Simulation summary

According to DFT-r2SCAN, orthorhombic ScZrP [Pnma] has a density of 4.79 g/cm³, an energy above competing phases of 53 meV/atom, a cohesive energy of 5.53 eV/atom and a states at Fermi level of 0.53 per eV per atom. At the DFT-HSE06 level, hexagonal Li4NbSe2Cl3 [P63/mmc] shows a computed band gap of 1.60 eV. At the DFT-HSE06 level, cubic Ba2HfSiO6 [Fm-3m] shows a magnetic moment of 0.00 μB per atom. At the AFQMC on cohesion (with the RPA's size correction) level, SrAs2O6 [P-31m] shows a cohesive energy by AFQMC of 4.70 eV per atom and a share of the cohesive energy that comes from correlation of 50 %. At the DFT-r2SCAN level, lanarkite-type Pb2MoO5 shows a shear modulus of 16 GPa and a Young's modulus of 42 GPa. At the DFT-HSE06 level, tetragonal KNi2Se2 [I4/mmm] shows a computed band gap of 0.00 eV. As measured, it has a band gap of 0 eV (metallic, no gap). According to r2SCAN linear response, Monte Carlo, Heusler Co2HfSn (transition: Curie) has a Curie temperature by linear response of 624 K. In experiments on it, the Curie temperature is 432 K (by magnetometry, on a polycrystal). At the DFT-PBE level, monoclinic Cr7Se8 [C2/m] shows a formation energy of -0.41 eV per atom. At the r2SCAN+rVV10 level, orthorhombic CsI2Br [Pnma] shows a density of 4.55 g/cm³, an energy above competing phases of -16 meV/atom and a cohesive energy of 2.35 eV/atom. At the r2SCAN+rVV10 level, hexagonal RbTaTe3 [P63/mmc] shows a magnetic moment of 0.00 μB per atom. At the DFT-PBE level, triclinic KMn2O5 [P-1] shows a formation energy of -1.60 eV per atom. According to DFT-r2SCAN, rhombohedral Gd3Al2C2N2 [R-3m] has a density of 7.59 g/cm³, an energy above competing phases of -20 meV/atom, a cohesive energy of 5.93 eV/atom and a states at Fermi level of 0.14 per eV per atom.